Computed values

CoSn2 (I4/mcm, #140), (001) biaxial strain, ε = +3% by DFT-r2SCAN -> frequency of the lowest Γ-point optical mode (negative values denote imaginary frequencies) 93.16 1/cm
YInN2 (Cm, #8) by PET-OMat-S (machine-learned potential) -> frequency of the lowest Γ-point optical mode (negative values denote imaginary frequencies) 92.61 1/cm
FePd (C2/m, #12) by DFT-PBE -> frequency of the lowest Γ-point optical mode (negative values denote imaginary frequencies) 93.56 1/cm
Hf3Zr2CN4 (R3m, #160) by PET-OMat-S (machine-learned potential) -> frequency of the lowest Γ-point optical mode (negative values denote imaginary frequencies) 77.72 1/cm
In3GaSb4 (P-43m, #215) by PET-OMAD-S (machine-learned potential) -> frequency of the lowest Γ-point optical mode (negative values denote imaginary frequencies) 41.37 1/cm
Al3BSb2As2 (Pmm2, #25) by SevenNet-0 (machine-learned potential) -> frequency of the lowest Γ-point optical mode (negative values denote imaginary frequencies) 57.75 1/cm
GeSi3 (Pmc2_1, #26), +2.25% shear, axes [001] and [100] by PET-MAD-S 1.6 (machine-learned potential) -> frequency of the lowest Γ-point optical mode (negative values denote imaginary frequencies) 82.47 1/cm
Cs2PtCl6 (Fm-3m, #225), [001] axis strained uniaxially by +1.5% by DFT-r2SCAN -> frequency of the lowest Γ-point optical mode (negative values denote imaginary frequencies) 49.75 1/cm, mean electronic dielectric constant ε_∞ 2.979, n_avg (long-wavelength limit, mean over directions) 1.726, optical birefringence (extraordinary minus ordinary) 0.000 [expt.: Cs2PtCl6 (Fm-3m): refractive index = 1.757 (on a powder)]
ε-FeSi (P2_13, #198), [111] axis strained uniaxially by -0.8% by DFT-r2SCAN -> frequency of the lowest Γ-point optical mode (negative values denote imaginary frequencies) 233.1 1/cm
Ti2SSe3 (P3m1, #156) by optB88-vdW -> frequency of the lowest Γ-point optical mode (negative values denote imaginary frequencies) 17.88 1/cm
NbCoAl2 (P4/mmm, #123) by PET-OMat-S (machine-learned potential) -> frequency of the lowest Γ-point optical mode (negative values denote imaginary frequencies) 123.4 1/cm
Fe3Al3Te4O4 (R3m) by PET-OMat-S (machine-learned potential) -> frequency of the lowest Γ-point optical mode (negative values denote imaginary frequencies) 19.80 1/cm
YScAlN3 (P3m1, #156), (0001) biaxial strain, ε = +1% by DFT-PBEsol -> frequency of the lowest Γ-point optical mode (negative values denote imaginary frequencies) 144.9 1/cm
PbCdSeTe (R3m, #160) by DFT (LDA) -> frequency of the lowest Γ-point optical mode (negative values denote imaginary frequencies) 67.67 1/cm
TaNbAl6 (Cmmm), -2.25% biaxial strain in the (010) plane by MACE-MPA-0 (machine-learned potential) -> frequency of the lowest Γ-point optical mode (negative values denote imaginary frequencies) 139.7 1/cm
Mn2Ni (I4/mmm, #139) by PET-OMat-S (machine-learned potential) (remark: not the ground state) -> frequency of the lowest Γ-point optical mode (negative values denote imaginary frequencies) 143.2 1/cm